Within AM05, ordered Co5Si0.5Ge0.5 [C2/m] is found to have a total magnetic moment per atom of 1.05 μB/atom. barium copper cadmium sulfide (Ba2Cu2Cd2S5) [C2/m] (uniaxially strained by +1% along [001]) was studied in DFT-PBEsol (remark: without LO-TO splitting), where its highest optical phonon frequency at Γ equals 296 cm⁻¹. Within PBEsol+DMFT, intermetallic PdAg [P-6m2] is found to have a largest long-lived d-shell local moment in the paramagnetic state of 0.033 μ_B, a maximum instantaneous local moment of a d shell of 0.601 μ_B and a m*/m_band of 1.046. Within DFT-PBEsol, intermetallic Sc3RhZn2 [P4/mmm] is found to have a DOS near EF (about ±0.4 eV) of 0.709 states/eV per atom. chalcopyrite AgAlSe2 was studied in DFT-PBEsol, where its mean atomic volume equals 24.0 Å3/atom. When it is measured, the volume is 23.83 Å³/atom (diffraction). Al2NP [Pmn21] was studied in DFT-HSE06, where its theoretical energy gap equals 1.10 eV. Within DFT-HSE06, FrPtF6 [R-3m] (remark: doubtful: the cell isn't fully relaxed) is found to have a DOS near EF (about ±0.4 eV) of 0.449 states/eV per atom. PbMg3TeSSe2 [Cm] was studied in r2SCAN+rVV10 (remark: doubtful: it includes the strain energy of another functional's geometry), where its formation energy per atom equals -1.12 eV/atom. Au3Cu2 [C2/m] was studied in EAM (force field), where its mean atomic volume equals 15.0 Å3/atom. InBNP [R3m] (pressurized to 15 GPa) was studied in PET-OMAD-S (machine-learned potential), where its lowest zone-center optical phonon frequency (negative if imaginary) equals 126.8 cm⁻¹, its isotropic average of the lattice thermal conductivity tensor at 300 K equals 92.42 W m-1 K-1, its κ_lat ⊥ c at 300 K equals 106.6 W m-1 K-1, its lattice thermal conductivity κL along c at 300 K equals 64.11 W m-1 K-1 and its average κL at 300 K (isotopically pure) equals 94.35 W m-1 K-1. barium tin sulfide (BaSnS3) [C2/m] was studied in DFT-r2SCAN, where its mean atomic volume equals 26.3 Å3/atom. TiRhNiCu [Pmmm] (on the lattice of HfRhNiCu) was studied in OFR2, where its total magnetic moment per atom equals 0.00 μB/atom. MnFe2Pd [I4/mmm] was studied in DFT-r2SCAN (remark: not the ground state), where its DOS near EF (about ±0.2 eV) equals 0.721 states/eV per atom, its ⟨vF⟩ equals 4.032 10⁵ m/s, its spin polarization P close to the Fermi level equals -58.99 %, its elastic tensor component C11 equals 150.0 GPa, its elastic tensor component C12 equals 193.4 GPa and its elastic tensor component C13 equals 107.9 GPa. Within vdW-DF-cx, ScInY2N4 [C2/m] (remark: doubtful: it includes the strain energy of another functional's geometry) is found to have a formation energy per atom of -1.69 eV/atom. Within SCAN, Pt2CuAl5 [Pm] is found to have a DOS near EF (about ±0.2 eV) of 0.276 states/eV per atom. Within HISS, VPd2Ag [P4/mmm] is found to have a theoretical energy gap of 0.00 eV.